With DFT (PBEsol), we obtain for the (100) surface of YCu2Zn (space group Pnma) (3.4 Å film) a surface energy of 1.5 J/m². With DFT (PBEsol), we obtain for Vac(Ni)⁰ (12-fold site) in CeNi₉Si₂ (space group I4₁/amd) (relative to the pure elements, supercell of 24 atoms) a formation energy of 1.9 eV. Calculations on AuAgIn₄(101) (space group P4/mmm) (15.1 Å thin film) with DFT-LDA yield a density of states within about 0.2 eV of the Fermi level of 0.437 states/eV per atom. Calculations on TaSn₂ (space group P3₁12) with vdW-DF3-opt2 yield a density of states within about 0.4 eV of the Fermi level of 0.430 states/eV per atom. With rVV10, we obtain for Vac(S)⁰ in LaCu₂Bi₂S₂O₄ (space group I4/mmm) (relative to the pure elements, supercell of 33 atoms) a formation energy of 1.4 eV. With r2SCAN+SOC, we obtain for In(Au)⁰ in Au₂Cu₃InSn₆ (space group R3̄) (relative to the pure elements, supercell of 24 atoms) (remark: doubtful: it includes the strain energy of another functional's geometry) a formation energy of 0.6 eV. With AM05, we obtain for a neutral Ni vacancy in Ir3NiSi2 (space group P-4m2) (24-atom cell) a density of states within about 0.4 eV of the Fermi level of 0.702 states/eV per atom. With WC, we obtain for substitutional vanadium on the yttrium site in CaY₂O₄ (space group Cmcm) (1 of 8 replaced) (remark: doubtful) a theoretical widest gap near the Fermi level of 1.862 eV. Calculations on Sc₄As₂SbSe (space group P2/m) with DFT (r2SCAN) yield a lattice constant a of 6.864 Å, a lattice constant b of 3.937 Å, a lattice constant c of 6.838 Å, a density of 5.051 g/cm³, a mean distance to the nearest neighbour of 2.755 Å and a mean distance from Sb to its 6 nearest neighbours of 2.872 Å. Calculations on Nb₂WRh₃Al₆ (space group Cmmm) with DFT (r2SCAN) yield a volume of 15 Å³ per atom. Calculations on S(F) (3-fold site) in LiSr₃Be₃B₃O₉F₄ (space group R3m) (1 of 8 replaced) with DFT (PBEsol) yield a net spin moment of the cell of 1 μB and a largest spin moment on one atom of 0.315 μB. With MACE-MPA-0 (machine-learned potential), we obtain for the (11-20) surface of CaHgO2 (space group P63/mmc) (8.9 Å film) a surface energy of 0.6 J/m². Calculations on the (100) face of TlIO₄ (thallium periodate) (space group I4₁/a) (8.8 Å thin film) with r2SCAN+SOC yield a surface energy of 0.2 J/m². With PBEsol+DMFT, we obtain for Ga substituting for Ge in V6AlGe (space group Pm-3) (1 in 4) a largest lasting moment of a d shell in the paramagnet of 0.436 μB and a largest instantaneous moment of a d shell of 1.927 μB. With revM06, we obtain for RbLiH₂Br₂Cl₂ (space group C2) an energy of mixing from RbLiH2Cl4 and RbLiH2Br4 in the I222 structure of -23.21 meV/atom. Calculations on a film, in (101) orientation, of Ti₄PtZn (~9 Å thick) with DFT (r2SCAN) yield a work function of 3.2 eV. With DFT (PBEsol), we obtain for Vac(Se)⁰ (site 2 of 3) in Zn₇Se₆Te (space group Imm2) (relative to the pure elements, supercell of 28 atoms) a formation energy of 3.5 eV. Calculations on MoGeO₄ (space group I4₁md) with PBEsol+DMFT yield a largest lasting moment of a d shell in the paramagnet of 1.701 μB and a largest instantaneous moment of a d shell of 2.149 μB. Calculations on Mn(V) in orthorhombic vanadium pentoxide (space group Pmmn) (25% Mn doping) with AM05+U+SOC yield a net spin moment of the cell of 2 μB, a largest spin moment on one atom of 2.146 μB and a largest orbital moment on one atom, in size of 0.005 μB. Calculations on CsAu₂P (space group Cmcm) with HSE12s yield a theoretical band gap of 1.6 eV. Calculations on Ge(Sb) in Mg₂InSbN₄ (space group Pmn2₁) (1 of 4 replaced) with DFT (r2SCAN) yield a lattice constant a of 6.772 Å, a lattice constant b of 5.939 Å, a lattice constant c of 5.457 Å, a mean distance from the doped site to its 4 nearest neighbours of 1.875 Å and a change in volume per atom of -1.469 %. Calculations on Se substituting for S in GeS2 (space group P42/nmc) (1 in 16) with HSE06+D3(BJ) yield a substitution energy of 0.4 eV. Calculations on Sn₂ZnO₃ (space group Pmmn) with MACE-MPA-0+D3(BJ) (machine-learned potential) yield a volume of 18 Å³ per atom. With DFT (r2SCAN), we obtain for Li₄Sr₃Ge₂N₆ (space group C2/m) a lattice constant a of 6.142 Å, a lattice constant b of 9.993 Å and a lattice constant c of 6.307 Å. Measurements on it find a = 6.14, b = 10.021, c = 6.313 Å (single crystal, on the paper's own axes).